Calculated properties

crystal; space group; system; method; result; experiment
Sr2Pt4GaAl3; P-4m2; -; r2SCAN; "a 4.441 angstrom; cell length c 10.02 angstrom"; -
Sc4Sb3Se; Pmm2; -; r2SCAN; "a 4.088 angstrom; b 6.821 angstrom; cell length c 7.101 angstrom"; -
ruthenium copper oxide (Ru2CuO6); P42/mnm; -; r2SCAN; "a 4.483 angstrom; cell length c 9.150 angstrom; ρ 6.533 g/cm³; average distance from each atom to its closest neighbor 1.897 angstrom; smallest interatomic separation 1.874 angstrom"; -
Cd2HgSeTe2; Cm; chlorine on the selenium site (Cl_Se), site fraction 1/6; r2SCAN; "a 15.11 angstrom; b 4.610 angstrom; cell length c 6.406 angstrom; mean distance between the dopant and its 4 nearest neighbours 2.970 angstrom; relative change in volume per atom 1.570 %"; -
Rh4CoNi4 intermetallic; I4/mmm; -; PBEsol; "a 7.622 angstrom; cell length c 3.659 angstrom; ρ 11.02 g/cm³; average distance from each atom to its closest neighbor 2.476 angstrom; smallest interatomic separation 2.474 angstrom"; -
Ba2MgGa7 intermetallic; P-4m2; lanthanum on the barium site (La_Ba), 25% La substitution; r2SCAN; "a 4.512 angstrom; cell length c 10.99 angstrom; mean distance between the dopant and its 16 nearest neighbours 3.475 angstrom; relative change in volume per atom -2.509 %"; -
VFe4Ga3 intermetallic; I4/mmm; -; PBEsol; "a 4.014 angstrom; cell length c 11.33 angstrom"; -
Rh4CuAl5 intermetallic; P4/mmm; cobalt on the rhodium site (Co_Rh) (site 2 of 2), site fraction 1/16; r2SCAN; "a 2.957 angstrom; cell length c 14.95 angstrom; mean distance between the dopant and its 8 nearest neighbours 2.533 angstrom; relative change in volume per atom -0.666 %"; -
V7Co intermetallic; Im-3m; titanium on the vanadium site (Ti_V) (next to 8 V), site fraction 1/28; r2SCAN; "a 5.893 angstrom; mean distance between the dopant and its 8 nearest neighbours 2.595 angstrom; relative change in volume per atom 0.818 %"; -
Sr9In3O2; P-3; -; r2SCAN; "a 7.484 angstrom; cell length c 9.162 angstrom"; -
orthorhombic perovskite ScAlO3; -; -; HSE06; "a 5.212 angstrom; b 7.209 angstrom; cell length c 4.923 angstrom; ρ 4.306 g/cm³; average distance from each atom to its closest neighbor 1.923 angstrom; smallest interatomic separation 1.880 angstrom"; a = 5.232, b = 7.205, c = 4.937 Å (283 K, diffraction, on the paper's own axes), density = 4.28 g/cm³ (perovskite)
WB2; R-3m; -; r2SCAN; "a 3.008 angstrom; cell length c 20.96 angstrom"; -
L12 Ni3Fe; -; -; r2SCAN; a 3.513 angstrom; a = 3.552 Å (ordered Cu3Au type)
ilmenite CdSnO3; -; aluminum on the cadmium site (Al_Cd), site fraction 1/8; r2SCAN; "a 5.471 angstrom; cell length c 14.73 angstrom; mean distance between the dopant and its 6 nearest neighbours 2.054 angstrom; relative change in volume per atom -2.089 %"; -
copper indium telluride (CuInTe2); Pmn21; magnesium on the copper site (Mg_Cu), site fraction 1/8; r2SCAN; "a 4.467 angstrom; b 8.930 angstrom; cell length c 6.264 angstrom; mean distance between the dopant and its 4 nearest neighbours 2.799 angstrom; relative change in volume per atom 2.556 %"; -
GeS2; I-42d; iron on the germanium site (Fe_Ge), site fraction 1/16; HSE06; "a 5.754 angstrom; cell length c 8.930 angstrom; mean distance between the dopant and its 4 nearest neighbours 2.217 angstrom; relative change in volume per atom -0.135 %"; -